With EAM (force field), we obtain for D03 Ta3W a volume of 17.3 Å³/atom.

Calculations on Cu2HfSe3 (space group P2_1/m) with r2SCAN meta-GGA yield a volume of 21.3 Å³/atom.

With r2SCAN meta-GGA, we obtain for barium metatantalate (space group P-31m) a volume of 15.7 Å³/atom.

Calculations on 1T-niobium disulfide (space group P-3m1) with HSE06+D3(BJ) yield a volume of 17.8 Å³/atom.

Calculations on La4PdSeO2 (space group P2/m) with DFT (PBEsol) yield a volume of 21.4 Å³/atom.

With DFT (PBEsol), we obtain for Co5Pt3Ge4 (space group Pm) a volume of 12.7 Å³/atom.

Calculations on orthorhombic barium vanadium sulfide with DFT (PBEsol) yield a volume of 20.8 Å³/atom. In the lab, it shows a volume of 21.73 Å³/atom (diffraction).

With r2SCAN meta-GGA, we obtain for YTiGe (space group I4/mmm) a volume of 21.2 Å³/atom. Experimentally, it has a volume of 20.85 Å³/atom (diffraction).

Calculations on orthorhombic AgCNS with PET-MAD-S 1.6 (machine-learned potential) yield a volume of 20.2 Å³/atom. When AgCNS (Pnnm) is measured, the volume is 20.16 Å³/atom (diffraction).

With MACE-MPA-0 (machine-learned potential), we obtain for Fe3Co6Ni4Pd2 (space group Cm) a volume of 11.9 Å³/atom.

Calculations on YGeS (space group P4/nmm) with DFT (PBEsol) yield a volume of 20.2 Å³/atom.

Calculations on Pt4Ag5 (space group I4/mmm) with DFT (PBEsol) yield a volume of 15.8 Å³/atom.

Calculations on Pd8InSn2 (space group Immm) with DFT (PBEsol) yield a volume of 16.5 Å³/atom.

Calculations on FePt4Pd4 (space group I4/mmm) with PET-OMat-S (machine-learned potential) yield a volume of 15.1 Å³/atom.

Calculations on W2B3 (space group Imm2) with DFT (PBEsol) yield a volume of 9.6 Å³/atom.

With DFT (PBEsol), we obtain for Pt3In (space group I4/mmm) a volume of 16.0 Å³/atom. In experiments on Pt3In (Pm-3m), the volume is 15.86 Å³/atom (diffraction).